Simulation summary

La2SSe2 in P-6m2, biaxial ε∥ = -1.2%, (10-10) plane
functional: HSE06@PBE
theoretical band gap: 2.0 eV

Ga2Al2SnO8 in C2/m, -1% biaxial strain in the (001) plane
functional: PBEsol
theoretical band gap: 2.8 eV

TiSi3C4 in P3m1
functional: PBE
theoretical band gap: 0.9 eV

In3BAs3Bi in Amm2
functional: HSEsol
theoretical band gap: 0.0 eV

zinc-blende GaP in F-43m, +1% uniaxial strain along [110]
functional: PBE+D3
theoretical band gap: 1.5 eV
measured: unstrained GaP (F-43m): band gap 2.26 eV (300 K)

Lu2Si2O7 in C2/m
functional: PBEsol
theoretical band gap: 4.6 eV
measured: optical gap 7.15 eV (10 K, exciton peak in synchrotron VUV luminescence excitation)

ordered PbZr0.5Ti0.5O3 in R3m
functional: PW91
theoretical band gap: 2.6 eV

PbGeSiN4 in Pm
functional: LDA
theoretical band gap: 0.5 eV